DFT results

| Compound | Space group | Case | Method | Remark | Result | experimental value |
|---|---|---|---|---|---|---|
| Pb$_8$S$_3$SeTe$_4$ | R$\bar{3}$m, #166 | - | HSE06 | - | calculated widest band gap in the vicinity of the Fermi level 0.966 eV; calculated HOMO-LUMO gap 0.966 eV | - |
| intermetallic Mg$_3$AuAg$_2$ | P4/mmm, #123 | - | HSE06 | - | calculated E$_g$ 0.00 eV | - |
| ordered CdSe$_{0.75}$Te$_{0.25}$ | P$\bar{4}$m2, #115 | - | PBEsol+D3(BJ) | - | calculated widest band gap in the vicinity of the Fermi level 0.438 eV; calculated HOMO-LUMO gap 0.438 eV | - |
| Ti8Al2CN3O2 | Cm | - | r2SCAN | - | avg. distance from C to its 6 NNs 2.075 Å; avg. distance from N to its 6 NNs 2.068 Å | - |
| Pd$_2$Si (palladium silicide) | P31m, #157 | nickel dopant on a silicon site (site 2 of 2), sublattice concentration 1/9 | PBEsol | doubtful | substitution energy E$_{sub}$ 2.48 eV | - |
| ordered Ba$_{0.5}$Sr$_{0.25}$Ca$_{0.25}$(110) surface | P4mm, #99 | t$_{film}$ = 16.9 Å | HSE06 | - | calculated E$_g$ 0.00 eV | - |
| IrRh4 | - | (110) film, about 8 Å thick ({210} on the underlying cubic axes), with Cu for the outermost Rh | mBEEF | - | density of states within about 0.2 eV of the Fermi energy 1.127 states/eV per atom | - |
| V$_5$RuSi$_2$ (vanadium ruthenium silicide) | P$\bar{4}$m2, #115 | aluminum dopant on a silicon site, sublattice concentration 1/8 | MS1 | doubtful: it includes the strain energy of another functional's geometry | substitution energy E$_{sub}$ 0.84 eV | - |
| CSiV$_3$ | Cmcm, #63 | - | PBEsol | - | bulk modulus B 231 GPa | - |
| Ge$_3$Sb$_2$Se$_3$Te$_3$ | Cm, #8 | - | LDA | - | density of states within about 0.4 eV of the Fermi energy 0.237 states/eV per atom | - |
| Ta$_2$MoAlN$_2$ (tantalum molybdenum aluminum nitride) | P4/nmm, #129 | neutral vacancy on the tantalum sublattice (site 1 of 2), 48-site supercell | r2SCAN | - | mean radial displacement of the defect's first coordination shell (positive outward) 0.076 Å; maximum host-atom displacement Δr$_{max}$ 0.189 Å | - |
| Ca4Al6O13 | I-43m | - | r2SCAN | - | a 8.795 Å | a = 8.821 Å (powder diffraction) |
| intermetallic Ti$_2$Sn | P6$_3$/mmc, #194 | antimony dopant on a tin site, with 25% antimony | LAK | - | density of states within about 0.4 eV of the Fermi energy 0.917 states/eV per atom | - |
| BaSnS3 | Pnma | (010) surface, 3.9 Å film | LDA | - | electron affinity 3.65 eV | - |
| Al$_3$As$_5$Ga$_3$P | P1, #1 | neutral phosphorus-on-aluminum antisite (site 2 of 3), relative to the pure elements, supercell of 24 atoms | LDA | doubtful: it includes the strain energy of another functional's geometry | formation energy 2.50 eV | - |
| BaCoTe2O8 | C2/m | (100) surface, 8.5 Å film | r2SCAN+rVV10 | - | VBM depth below vacuum 6.13 eV | - |